- SrLaFe$_{2}$O$_{6}$ (P4/mmm, #123), [001] axis strained uniaxially by +2%: PBEsol unit-cell parameter a 3.782 Å, c 7.773 Å, ρ 6.484 g/cm^3, average distance from each atom to its closest neighbor 2.059 Å, distance from lanthanum to the closest atom in its first coordination shell 2.659 Å, first-shell La bond distance (max.) 2.675 Å
- ordered Hf$_{0.5}$Ti$_{0.5}$SeTe, two-dimensional structure: r2SCAN unit-cell parameter a 3.786 Å, b lattice parameter 6.554 Å, average distance from each atom to its closest neighbor 2.662 Å, thickness between the outermost atoms 3.286 Å
- ScCd2VO6 (P4/mmm): PBEsol unit-cell parameter a 3.909 Å, c 7.661 Å, ρ 5.910 g/cm^3, average distance from each atom to its closest neighbor 2.030 Å
- ordered WS$_{1.75}$Te$_{0.25}$ (Cm, #8), [100] axis strained uniaxially by -0.8%: PBE+D3(BJ) unit-cell parameter a 10.97 Å, b lattice parameter 6.393 Å, c 6.545 Å, ρ 8.191 g/cm^3, average distance from each atom to its closest neighbor 2.429 Å, distance from tellurium to the closest atom in its first coordination shell 2.704 Å
- GeSi$_{3}$C (Cm, #8), (001)-plane biaxial strain: +1%: PBEsol unit-cell parameter a 18.76 Å, b lattice parameter 3.582 Å, c 5.061 Å, ρ 3.430 g/cm^3, average distance from each atom to its closest neighbor 2.073 Å, distance from silicon to the closest atom in its first coordination shell 1.898 Å
- FeSe (Cmme), at 1 GPa: rev-vdW-DF2 unit-cell parameter a 5.063 Å, b lattice parameter 5.159 Å, c 5.464 Å, ρ 6.275 g/cm^3, average distance from each atom to its closest neighbor 2.325 Å, distance from iron to the closest atom in its first coordination shell 2.325 Å; vs experiment: FeSe (Cmme): a = 5.309, b = 5.331, c = 5.487 Å (50 K, neutron powder diffraction, on the paper's own axes); FeSe (P4/nmm) at ambient pressure: density 6.78 g/cm³
- Si$_{2}$GeO$_{6}$ (C2, #5), [100] axis strained uniaxially by +0.75%: PBE unit-cell parameter a 8.877 Å, b lattice parameter 5.000 Å, c 5.566 Å, ρ 3.022 g/cm^3, average distance from each atom to its closest neighbor 1.645 Å
- ordered Sc$_{0.5}$In$_{0.5}$N (R-3m, #166), [0001] axis strained uniaxially by +3%: PBE unit-cell parameter a 3.255 Å, c 32.74 Å, ρ 6.227 g/cm^3, average distance from each atom to its closest neighbor 2.308 Å, distance from indium to the closest atom in its first coordination shell 2.354 Å, first-shell In bond distance (max.) 2.359 Å